First-principles data

HZO (HfZrO4) (Pban, orthorhombic) | DFT (PBE) | formation energy -3.4 eV/atom
(0 1 0)-oriented NiCo2VSi2 surface (P21/m, monoclinic), 3.5 Å thin film | DFT (PBEsol) | workfunction 4.7 eV
PtS2 (P-3m1), sheet, 2 layers | PBE+D3(BJ) | lowest ω_opt(Γ) (< 0 if imaginary) 31.45 1/cm
Ge2SiN4 (Pm, monoclinic), Al_{Ge} (site 3 of 4), site fraction 1/12 | PBEsol+D3 (remark: doubtful: it includes the strain energy of another functional's geometry) | substitution energy E_sub -1.4 eV
BiSbSTe2 (R3m, rhombohedral), free-standing 2D crystal, layer count 1 | MS2 (remark: doubtful) | ionization energy 5.0 eV
zinc-blende SnGe | SevenNet-0 (machine-learned potential) | volume 30 A^3/atom
Fe4NaSb12 skutterudite, neutral V_{Fe}, 34 atoms per supercell | DFT (PBEsol) | average DOS within approximately ±0.4 eV of the Fermi level 0.712 states/eV per atom | degree of spin polarisation around E_F -29.91 % | total spin magnetic moment of the cell 3.235 Bohr magnetons | largest local magnetic moment (spin contribution) 0.727 Bohr magnetons
fcc calcium (Fm-3m, cubic) | DFT (PBE) | length of lattice vector a 5.527 Å | crystal density 1.576 g/cm^3 | ⟨d_NN⟩ 3.909 Å | mean separation ⟨d⟩ between calcium and its 12 closest neighbors 3.909 Å; vs lab value: a = 5.58 Å, density = 1.55 g/cm³ (α fcc, 298 K)
BeMgO2 (Cm, monoclinic) | DFT (r2SCAN) | hole effective mass (harmonic mean over directions) 1.208 m_e
(0 1 0)-oriented Sn2Ge3Se2Te3 surface (Cm, monoclinic), 4.2 Å thin film | DFT (PBEsol) | electron affinity (EA) 3.9 eV
Ga2SeS (P63mc, hexagonal), free-standing 2D crystal, layer count 1 | HSE06@PBE | calculated direct gap E_g,dir 3.281 eV
(1 1 0)-oriented chalcopyrite cadmium germanium arsenide surface, 12.6 Å thin film | DFT (LDA) | electron affinity (EA) 4.4 eV
titanium monoselenide (TiSe) (Pnma, orthorhombic), Sn_{Ti}, 25% Sn-doped | DFT (PBE) | average DOS within approximately ±0.4 eV of the Fermi level 0.674 states/eV per atom
WMoO4Br4 (Pm), sheet, 2 layers | optB88-vdW | cleavage energy 0.2 J/m²
GaInO3 (R-3) | MACE-MPA-0+D3(BJ) (machine-learned potential) | volume 11 A^3/atom; vs lab value: GaInO3 (P63/mmc): volume = 11.42 Å³/atom (diffraction)
Mg2Cl3Br (P-6m2, hexagonal) | HSE03 | calculated direct gap E_g,dir 3.929 eV